{"formula": "Hg2GeSe4", "sg": "Fmm2, #42", "xc": "PBE0@PBE", "calculated E_g [eV]": 1.91, "measured": "Hg2GeSe4 (I-4): band gap = 1.17 eV (powder, UV-vis diffuse reflectance)"}
{"formula": "Ag3Na5O4", "sg": "I4/mmm", "case": "on the lattice of In3Na5O4", "xc": "DFT-PBE", "calculated E_g [eV]": 0.00}
{"formula": "Ge2VSbTe5", "sg": "P3m1, #156", "case": "+0.8% biaxial strain parallel to (0001)", "xc": "revPBE", "calculated E_g [eV]": 0.00}
{"formula": "CdZnSSe", "sg": "Pmm2, #25", "case": "at p = 0.5 GPa", "xc": "LDA (VWN)", "calculated E_g [eV]": 0.79, "measured": "Cd0.5Zn0.5S0.5Se0.5 (wurtzite, P63mc): band gap = 2.45 eV (film, 300 K, optical transmission)"}
{"formula": "Y2TaNbO8", "sg": "P2, #3", "case": "at p = 4 GPa", "xc": "DFT (LDA)", "calculated E_g [eV]": 3.50}
{"formula": "FeCoB2", "sg": "I-4m2, #119", "case": "-0.75% biaxial strain parallel to (001)", "xc": "DFT (LDA)", "calculated E_g [eV]": 0.00}
{"formula": "Bi7AsTe4", "sg": "P3m1, #156", "xc": "revPBE+D3(BJ)", "calculated E_g [eV]": 0.00}
{"formula": "Sb", "sg": "Pm-3m, #221", "case": "at p = 1 GPa", "xc": "LAK", "calculated E_g [eV]": 0.00, "measured": "Sb (amorphous) at ambient pressure: band gap = 0.1 eV"}
{"formula": "simple cubic Se", "sg": "Pm-3m", "case": "at 4.5 GPa", "xc": "PBE+D3(BJ)", "calculated E_g [eV]": 0.00, "measured": "Se (P3121) at ambient pressure: band gap = 1.74 eV"}
{"formula": "ordered Sn0.5Ge0.5O2", "sg": "Cmmm, #65", "xc": "HSEsol", "calculated E_g [eV]": 2.74}
{"formula": "Al2BP3", "sg": "P3m1", "xc": "hybrid DFT (HSE06)", "calculated E_g [eV]": 1.75}
{"formula": "ordered AlP0.25As0.75", "sg": "P-43m, #215", "case": "+1% axial strain in the [001] direction", "xc": "GW (G0W0@PBE)", "calculated E_g [eV]": 1.85}
{"formula": "InS", "sg": "R3m, #160", "xc": "PBE+D3(BJ)", "calculated E_g [eV]": 0.75, "measured": "InS (orthorhombic, Pnnm): band gap = 2.07 eV (4.2 K)"}
{"formula": "SrPd2As2", "sg": "I4/mmm", "case": "+3% biaxial strain in the (001) plane", "xc": "DFT (r2SCAN)", "calculated E_g [eV]": 0.00, "measured": "unstrained SrPd2As2 (I4/mmm): band gap = 0 eV (a metal, no gap)"}
{"formula": "SiO2", "sg": "Ima2, #46", "case": "+1% biaxial strain parallel to (001)", "xc": "HSEsol", "calculated E_g [eV]": 7.43, "measured": "unstrained SiO2 (amorphous, fused silica): band gap = 9.0 eV (298 K)"}
{"formula": "Sr2AlNbO6", "sg": "P4/mmm, #123", "xc": "HSE06@PBE", "calculated E_g [eV]": 2.49}
{"formula": "Mn2FeCo", "sg": "P4/mmm", "case": "+2% uniaxial strain along [001]", "xc": "revPBE", "calculated E_g [eV]": 0.00}
{"formula": "WMo2", "sg": "Fmmm", "case": "-1% biaxial strain in the (100) plane", "xc": "rev-vdW-DF2", "calculated E_g [eV]": 0.00}
{"formula": "Cs2AuInBr6", "sg": "I4/mmm, #139", "xc": "optB88-vdW", "calculated E_g [eV]": 0.29}
{"formula": "InAl2P3", "sg": "Pmm2, #25", "case": "+3% uniaxial deformation along [010], cell otherwise fixed", "xc": "HSE06@PBE", "calculated E_g [eV]": 2.09}
{"formula": "Cs4ZnCl6", "sg": "Im-3m, #229", "case": "at p = 1.5 GPa", "xc": "PBE0@PBE", "calculated E_g [eV]": 6.18}
{"formula": "ordered Mg0.5Zn0.5O", "sg": "P3m1, #156", "case": "+1.5% axial strain in the [11-20] direction", "xc": "PBE0", "calculated E_g [eV]": 4.18, "measured": "Mg0.5Zn0.5O (alloy, P63mc): band gap = 4.5 eV (film)"}
{"formula": "Zr2GeSiO8", "sg": "I-4, #82", "case": "under biaxial strain of +2% in the (100) plane, other dimensions fixed", "xc": "DFT-PBE", "calculated E_g [eV]": 3.75}
{"formula": "ScNiP", "sg": "F-43m", "xc": "DFT (LDA)", "calculated E_g [eV]": 0.65}